DFT results

| formula | space group | method | formation energy [eV per atom] | observed |
|---|---|---|---|---|
| Sr2MnPt3Si4 | P-4m2 | r2SCAN meta-GGA | -0.86 | - |
| Y4CuGa12 | Im-3m | r2SCAN meta-GGA | -0.54 | - |
| Mo2UO8 | Pban | r2SCAN+U | -2.45 | - |
| C9H9BrN2O4 | P-1 | r2SCAN+rVV10 | -0.37 | - |
| KHCO2 | Cmcm | r2SCAN meta-GGA | -1.38 | formation enthalpy -679.7 kJ/mol (298.15 K, critically evaluated thermochemical data) |
| Mn4ZnSe8 | F-43m | r2SCAN meta-GGA | -0.72 | - |
| C12H9ClN2O4 | P-1 | r2SCAN+rVV10 | -0.04 | - |
| α-VLi3F6 | - | r2SCAN+U | -3.20 | - |
| PrLa4N5 | Immm | r2SCAN meta-GGA | -1.51 | - |
| InAgCa2 | P4/mmm | r2SCAN meta-GGA | -0.41 | - |
| Mo2NbTi2 | R-3m | r2SCAN meta-GGA | -0.11 | - |
| ZnCuNi2 | I4/mmm | r2SCAN meta-GGA | -0.10 | - |